Computed values

ordered PbSe₀.₄Te₀.₆ [C2/m], +1% equibiaxial strain in (001), other strain components zero / PBEsol (remark: doubtful) / electron band mass: 0.13 m0
MgMnSSe [Pmm2], in the MgZnSSe lattice / PBE / calculated bandgap: 0.8 eV
SbAlPAs [P3m1] / HSE06 / calculated minimum direct band gap: 0.888 eV
HfMoTe4, sheet, on the lattice of TiMoTe4 / PBEsol / mean NN distance: 2.759 Å / thickness t measured between outermost atomic centres: 3.999 Å / mean Hf-site bond distance (CN = 6): 2.842 Å
CaLa₂Sc [P3̄m1] / PBE / volume per atom: 35 A^3/atom
CaCdAlSi2 [P3m1] / PBE / volume per atom: 23 A^3/atom
C15 CaIr₂ / PBE / crystallographic density Dx: 12.94 g cm⁻³ / mean NN distance: 2.835 Å / a: 7.582 Å / mean Ca-site bond distance (CN = 16): 3.178 Å; vs expt.: a = 7.545 Å (powder)
Cr3Ge [Pm-3m], -2.25% biaxial strain in the (111) plane, other dimensions held / MACE-MPA-0 (machine-learned potential) / strain energy: 17.62 meV/atom / half-trace of the in-plane stress tensor (compression negative): -11.15 GPa
AgCdO₂ [R3̄m] / SevenNet-l3i5 (machine-learned potential) / min. optical phonon freq. at Γ (imag. as negative): -112.5 cm-1
rock-salt TiN [Fm3̄m], sheared by +3% between the [001] and [110] axes / LDA (VWN) / DOS within ~0.2 eV of EF: 0.424 states/eV per atom / average Fermi velocity: 6.967 10⁵ m/s
Fe₂CoMn [R3m] / r2SCAN / DOS within ~0.2 eV of EF: 0.696 states/eV per atom / average Fermi velocity: 3.498 10⁵ m/s / spin polarization near the Fermi level: -30.84 % / largest atomic spin magnetic moment: 2.883 μ_B
Cs₂Zn₃N₂S [P6/mmm] / PET-OMat-S (machine-learned potential) / min. optical phonon freq. at Γ (imag. as negative): -62.44 cm-1
Pb₅C₄Ge [R3m], external pressure of 5 GPa / revTPSS / DOS within ~0.2 eV of EF: 0.190 states/eV per atom
Cd₂Al₃GaS₈ [C2], ε_biax = +3% in the (010) plane / r2SCAN / strain energy: 5.443 meV/atom / half-trace of the in-plane stress tensor (compression negative): 1.291 GPa
TiNiZn₂ [P4/mmm] / SevenNet-0 (machine-learned potential) (remark: doubtful: it relaxed to a cell whose proportions differ from the given one's by over 8%) / incompressibility: 138 GPa
ordered AlP₀.₂₅As₀.₇₅ [Pmm2], ε_biax = -0.8% in the (001) plane / GFN1-xTB (tight binding) / volume per atom: 21 A^3/atom
FeCoB₂ [Pmc2₁], ε_biax = -2.4% in the (001) plane / vdW-DF-C09 / magnetization M: 0.3 μ_B/atom
Pb2ZrHfO6 [P4mm], on the lattice of Pb2ZrTiO6 / PBE / calculated bandgap: 2.3 eV
Ca₃Zr₂O₇ [I4/mmm] / rigid-ion Morse (force field) (remark: without LO-TO splitting) / highest optical phonon frequency at Γ: 948 cm-1
Mo [Im-3m] / LDA / DOS within ~0.2 eV of EF: 0.627 states/eV per atom / average Fermi velocity: 8.069 10⁵ m/s / G_VRH: 126.1 GPa / VRH-averaged elastic modulus E: 330.5 GPa / elastic stiffness coefficient c11: 507.3 GPa / elastic stiffness coefficient c12: 181.9 GPa; vs expt.: shear modulus = 117 GPa (297 K), Young's modulus = 317 GPa (bcc, 293 K), C11 = 450 GPa (bcc), C12 = 176 GPa (bcc, single crystal, 298 K)
Sr₂HfTiO₆ [Amm2], uniaxial [010] strain of -3% / PBEsol / a: 7.969 Å / b: 5.525 Å / cell length c: 5.795 Å / crystallographic density Dx: 6.477 g cm⁻³ / mean NN distance: 2.072 Å / minimum distance from Sr to its nearest neighbors: 2.673 Å
gamma′-Fe₄C / PBE / magnetization M: 1.6 μ_B/atom
GeSi₂ [Cm] / mBJ / hole conductivity effective mass (directional harmonic mean): 0.236 m0
PbSi₄C₅ [I4̄] / PET-OMat-S (machine-learned potential) / incompressibility: 179 GPa